{"formula": "Z-phase NbCrN", "xc": "AM05", "density of states within about 0.2 eV of the Fermi energy [states/eV per atom]": 0.388}
{"formula": "tetragonal ScTi₃Ag₄", "sg": "I4mm", "case": "on the lattice of Zr3ScAg4", "xc": "AM05", "density of states within about 0.2 eV of the Fermi energy [states/eV per atom]": 0.816}
{"formula": "ScAgZn2", "sg": "F-43m", "xc": "MS2", "density of states within about 0.2 eV of the Fermi energy [states/eV per atom]": 0.393, "average band velocity magnitude at E_F [10⁵ m/s]": 6.205}
{"formula": "orthorhombic ScHf₄Ti", "sg": "Amm2", "case": "+1.2% biaxial strain in the (100) plane", "xc": "optB86b-vdW", "density of states within about 0.2 eV of the Fermi energy [states/eV per atom]": 0.770}
{"formula": "tetragonal TiIn₃", "sg": "I4/mmm", "xc": "HISS", "density of states within about 0.2 eV of the Fermi energy [states/eV per atom]": 0.319, "average band velocity magnitude at E_F [10⁵ m/s]": 7.023, "Hill-averaged shear modulus G_H [GPa]": 47.45, "isotropic Young's modulus in the Voigt–Reuss–Hill (VRH) scheme [GPa]": 120.8, "elastic stiffness coefficient c11 [GPa]": 148.2, "elastic stiffness coefficient c12 [GPa]": 88.36}
{"formula": "Ca2LaY", "sg": "P4mm", "xc": "HISS", "density of states within about 0.2 eV of the Fermi energy [states/eV per atom]": 1.231, "average band velocity magnitude at E_F [10⁵ m/s]": 1.458}
{"formula": "orthorhombic WTa₂Ru₅", "sg": "Fmm2", "xc": "r2SCAN", "density of states within about 0.2 eV of the Fermi energy [states/eV per atom]": 0.792}
{"formula": "CoPt", "sg": "Pmma", "xc": "PBEsol+SOC", "density of states within about 0.2 eV of the Fermi energy [states/eV per atom]": 1.070, "maximum local spin moment [Bohr magnetons]": 1.849, "largest orbital moment magnitude on any atom [Bohr magnetons]": 0.088, "expt.": "CoPt (P4/mmm): ordered moment = 1.7 μB (for Co, on a powder)"}
{"formula": "cubic AgCuSb", "sg": "F-43m", "case": "-3% biaxial strain in the (001) plane", "xc": "LDA", "density of states within about 0.2 eV of the Fermi energy [states/eV per atom]": 0.344, "average band velocity magnitude at E_F [10⁵ m/s]": 9.561}
{"formula": "tetragonal Pb₅C₃Ge₂", "sg": "I-4m2", "xc": "PBEsol", "remark": "doubtful", "density of states within about 0.2 eV of the Fermi energy [states/eV per atom]": 0.154}
{"formula": "LaMgAg", "sg": "I4/mmm", "xc": "WC", "density of states within about 0.2 eV of the Fermi energy [states/eV per atom]": 1.013}
{"formula": "monoclinic molybdenum diarsenide (MoAs₂)", "sg": "C2/m", "case": "+1.5% uniaxial strain along [001]", "xc": "LDA", "density of states within about 0.2 eV of the Fermi energy [states/eV per atom]": 0.356}
{"formula": "rutile ruthenium(IV) oxide", "case": "+3% biaxial strain in the (110) plane", "xc": "PBEsol", "density of states within about 0.2 eV of the Fermi energy [states/eV per atom]": 0.622, "isotropically averaged Drude plasma energy [eV]": 3.462, "⟨ρλ⟩ (orientational average) [10⁻¹⁶ Ω m²]": 12.25, "elastic strain energy [meV per atom]": 37.02, "average in-plane stress (σ_xx + σ_yy)/2 (tensile > 0) [GPa]": 18.12, "expt.": "unstrained RuO2 (P42/mnm): plasma energy = 5.22 eV (Drude term of Drude-Lorentz fit, bulk)"}
{"formula": "CuInPd", "sg": "P21/m", "xc": "r²SCAN+SOC", "density of states within about 0.2 eV of the Fermi energy [states/eV per atom]": 0.262}
{"formula": "Ba2Sr2Ag", "sg": "P4/mmm", "xc": "AM05", "density of states within about 0.2 eV of the Fermi energy [states/eV per atom]": 0.879}
{"formula": "hexagonal MgTi₄AlC₂", "sg": "P-6m2", "xc": "PBEsol", "density of states within about 0.2 eV of the Fermi energy [states/eV per atom]": 0.618, "Hill-averaged shear modulus G_H [GPa]": 44.09, "isotropic Young's modulus in the Voigt–Reuss–Hill (VRH) scheme [GPa]": 117.8, "elastic stiffness coefficient c11 [GPa]": 273.0, "elastic stiffness coefficient c12 [GPa]": 73.35, "elastic stiffness coefficient c13 [GPa]": 43.03}